Computed values

1. Sr2PbGe2 (space group Cmmm): r²SCAN+rVV10 average volume per atom 29 Å3/atom
2. tetragonal FeSi2 (space group P4_2/mnm): DFT-PBEsol average volume per atom 14 Å3/atom [expt.: FeSi2 (P4/mmm): volume 12.88 Å³/atom (diffraction)]
3. orthorhombic Ta2Nb2Ir (space group Fmmm): DFT-HSE06 average volume per atom 17 Å3/atom
4. orthorhombic In4AlP4Sb (space group Imm2): PET-OMat-S (machine-learned potential) average volume per atom 27 Å3/atom
5. hexagonal Ca5Pb3 (space group P6_3/mcm): DFT-r2SCAN average volume per atom 33 Å3/atom
6. rhombohedral CaSnN2 (space group R-3m): DFT-PBEsol average volume per atom 13 Å3/atom
7. Ba4Ca8Al3Pb (space group Cm): PET-OMat-S (machine-learned potential) average volume per atom 40 Å3/atom
8. monoclinic Rb2CdZn2O4 (space group C2/m): DFT-r2SCAN average volume per atom 16 Å3/atom
9. orthorhombic Ni6Sn4InBi (space group Amm2): DFT-r2SCAN average volume per atom 17 Å3/atom
10. Fe2NiAs (space group I4/mmm): DFT-r2SCAN average volume per atom 12 Å3/atom
11. triclinic Rh2Co3Ru (space group P-1): DFT-r2SCAN (remark: doubtful) average volume per atom 12 Å3/atom
12. rhombohedral Au5In (space group R32): SevenNet-l3i5 (machine-learned potential) average volume per atom 19 Å3/atom
13. orthorhombic Ag6Au (space group Fmmm): GFN1-xTB (tight binding) average volume per atom 19 Å3/atom
14. cubic RuSeTe (space group P2_13): DFT-HSE06 average volume per atom 20 Å3/atom
15. Pd3Ag4 (space group Immm): EAM (force field) average volume per atom 16 Å3/atom
16. rutile-type WO2: DFT-r2SCAN average volume per atom 11 Å3/atom [expt.: WO2 (P21/c): volume 11.09 Å³/atom (diffraction)]
17. Ir8Ni (space group I4/mmm): DFT-r2SCAN average volume per atom 14 Å3/atom
18. Mg3ZnSe4 (space group I-42m): DFT-PBEsol average volume per atom 25 Å3/atom
19. monoclinic Hg2SiGeS2 (space group Pc): MS-B86bl average volume per atom 25 Å3/atom
20. orthorhombic LaSO (space group Cmce): MACE-MPA-0 (machine-learned potential) average volume per atom 20 Å3/atom [expt.: volume 19.43 Å³/atom (diffraction)]
21. MnCoFe3Ni3 (space group I4mm): DFT-r2SCAN average volume per atom 12 Å3/atom
22. InGaAsSb (space group Cm): DFT-r2SCAN average volume per atom 29 Å3/atom
23. orthorhombic Mg3CdHf4Bi4 (space group Amm2): PET-OMat-S (machine-learned potential) average volume per atom 25 Å3/atom
24. trigonal MgCd2Se3 (space group P-3m1): DFT-r2SCAN average volume per atom 22 Å3/atom